Computed values

## Al2Ni (space group Fm-3m)
r2SCAN results
V/N: 14.9 A^3/atom

## PtPd2 (space group P-3m1), +3% biaxial strain in the (0001) plane
EAM (force field) results
frequency of the lowest Γ-point optical mode (negative values denote imaginary frequencies): 69.47 cm-1

## IrRuW2 (space group I4/mmm)
vdW-DF3-opt1 results
ΔH_f: -0.14 eV/atom

## MgCd2STe2 (space group Cm)
r2SCAN results
remark: doubtful
harmonic mean of the directional hole effective masses: 0.341 mₑ

## CaIn4Sb2 (space group R-3m)
rSCAN results
remark: doubtful: it includes the strain energy of another functional's geometry
ΔH_f: -0.17 eV/atom

## KLuPo2 (space group P63/mmc)
PET-MAD-S 1.6 (machine-learned potential) results
ΔH_f: -1.30 eV/atom

## ZrTi2CuGa2 (space group I4/mmm)
HISS results
V/N: 16.1 A^3/atom

## Se (space group P21)
HISS results
calculated band-gap energy: 1.31 eV
experiment: Se (hexagonal selenium, P3121): band gap 1.8 eV (quoted experimental value)